{"compound": "orthorhombic ordered Ta₀.₅Nb₀.₅MoAl₆", "space_group": "No. 47", "method": "r²SCAN", "volume [Å³/atom]": 15.3}
{"compound": "tetragonal ordered MgS₀.₅Se₀.₅", "space_group": "No. 115", "system": "-2% (001) biaxial strain", "method": "MACE-MPA-0+D3(BJ) (machine-learned potential)", "volume [Å³/atom]": 24.0}
{"compound": "chalcopyrite zinc germanium arsenide", "system": "-0.5% (110) biaxial strain", "method": "GGA-PBEsol", "volume [Å³/atom]": 22.3, "experimental value": "unstrained ZnGeAs2 (I-42d): volume 22.40 Å³/atom (diffraction)"}
{"compound": "tetragonal ordered Ga₀.₄Al₀.₆As", "space_group": "No. 119", "method": "MACE-MPA-0 (machine-learned potential)", "volume [Å³/atom]": 23.5}
{"compound": "trigonal SnCO₄", "space_group": "No. 150", "method": "MACE-MPA-0 (machine-learned potential)", "volume [Å³/atom]": 14.5}
{"compound": "SrTi2HfO6", "space_group": "P4/mmm", "method": "GGA-PBE", "volume [Å³/atom]": 11.7}
{"compound": "trigonal Mg₃CdZn₂O₆", "space_group": "No. 156", "system": "uniaxially strained by -0.5% along [112̄0]", "method": "SevenNet-l3i5 (machine-learned potential)", "volume [Å³/atom]": 13.0}
{"compound": "monoclinic Li₄NiPdAs₄", "space_group": "No. 12", "method": "LDA", "volume [Å³/atom]": 16.6}
{"compound": "TiGeSi", "space_group": "Fdd2", "system": "-0.8% biaxial strain in the (001) plane", "method": "GGA-PBEsol", "volume [Å³/atom]": 14.5}
{"compound": "BaPbHf2O6", "space_group": "Pmm2", "system": "+1.6% uniaxial strain along [001]", "method": "MACE-MPA-0+D3(BJ) (machine-learned potential)", "volume [Å³/atom]": 14.6}
{"compound": "hexagonal InAlO₃", "space_group": "No. 194", "method": "MACE-MPA-0+D3(BJ) (machine-learned potential)", "volume [Å³/atom]": 11.0}
{"compound": "Ta2TiMoS8", "space_group": "Pmm2", "method": "LDA", "volume [Å³/atom]": 17.7}
{"compound": "MnP-type IrSi", "space_group": "Pnma", "method": "MACE-MPA-0 (machine-learned potential)", "volume [Å³/atom]": 14.4, "experimental value": "volume 13.99 Å³/atom (diffraction)"}
{"compound": "SnSiO4", "space_group": "Pmmm", "system": "at 10 GPa", "method": "PET-OMAD-S (machine-learned potential)", "volume [Å³/atom]": 9.7}
{"compound": "tetragonal LuScAl₂O₆", "space_group": "No. 123", "system": "6 GPa", "method": "PET-OMat-S (machine-learned potential)", "volume [Å³/atom]": 9.6}
{"compound": "Cd3Zn2O5", "space_group": "R-3m", "system": "-1% uniaxial strain along [0001]", "method": "PET-MAD-S 1.6 (machine-learned potential)", "volume [Å³/atom]": 11.6}
{"compound": "monoclinic CdSbS₂Br", "space_group": "No. 12", "method": "r²SCAN", "volume [Å³/atom]": 25.3, "experimental value": "volume 24.56 Å³/atom (293 K, diffraction)"}
{"compound": "monoclinic TiGe₂O₆", "space_group": "No. 5", "system": "-2% (010) biaxial strain", "method": "rigid-ion Morse (force field)", "volume [Å³/atom]": 16.8}
{"compound": "rhombohedral ordered In₀.₅Ga₀.₅P", "space_group": "No. 166", "method": "r²SCAN", "volume [Å³/atom]": 18.7}
{"compound": "monoclinic ordered Mg₀.₃₇₅Zn₀.₆₂₅O", "space_group": "No. 6", "system": "ordered Pm structure with 54% unlike-atom pairs", "method": "LDA", "volume [Å³/atom]": 11.5}
{"compound": "tetragonal lanthanum oxytelluride (La₂O₂Te)", "space_group": "No. 139", "system": "+2% (001) biaxial strain", "method": "GGA-PBE", "volume [Å³/atom]": 23.1, "experimental value": "unstrained La2O2Te (I4/mmm): volume 22.26 Å³/atom (diffraction)"}
{"compound": "zinc-blende cadmium telluride", "system": "-3% (001) biaxial strain", "method": "PW91", "volume [Å³/atom]": 35.8, "experimental value": "unstrained CdTe (F-43m): volume 34.01 Å³/atom (diffraction)"}
{"compound": "Ag5NiSn2", "space_group": "Pmm2", "system": "at 6 GPa", "method": "LDA", "volume [Å³/atom]": 15.9}
{"compound": "spinel cobalt orthosilicate", "system": "uniaxially strained by +1% along [001]", "method": "rigid-ion Morse (force field)", "volume [Å³/atom]": 9.7, "experimental value": "unstrained Co2SiO4 (Pnma): volume 10.62 Å³/atom (diffraction)"}
{"compound": "Pb2ZrTiO6", "space_group": "Amm2", "system": "-1% uniaxial strain along [100]", "method": "GGA-PBEsol", "volume [Å³/atom]": 13.5}
{"compound": "orthorhombic ordered Hf₀.₅Ti₀.₅Ge", "space_group": "No. 51", "system": "-1.5% (001) biaxial strain", "method": "MACE-MPA-0 (machine-learned potential)", "remark": "doubtful", "volume [Å³/atom]": 17.3}
{"compound": "rhombohedral Mn₄Co₁₁Si₅", "space_group": "No. 166", "method": "GGA-PBE", "volume [Å³/atom]": 11.1}
{"compound": "rhombohedral ordered CdS₀.₈Se₀.₂", "space_group": "No. 160", "method": "GGA-PBEsol", "volume [Å³/atom]": 25.5}
{"compound": "orthorhombic ordered W₀.₅Mo₀.₅", "space_group": "No. 40", "system": "uniaxially strained by -1.2% along [010]", "method": "EAM (force field)", "volume [Å³/atom]": 16.5}
{"compound": "monoclinic ordered WSe₁.₇₅S₀.₂₅", "space_group": "No. 8", "method": "PBE+D3(BJ)", "volume [Å³/atom]": 19.6}
{"compound": "orthorhombic LiTiWO₅", "space_group": "No. 38", "method": "GGA-PBEsol", "volume [Å³/atom]": 11.6}
{"compound": "cubic CaCu₃Sn₄O₁₂", "space_group": "No. 204", "method": "GGA-PBE", "volume [Å³/atom]": 11.7}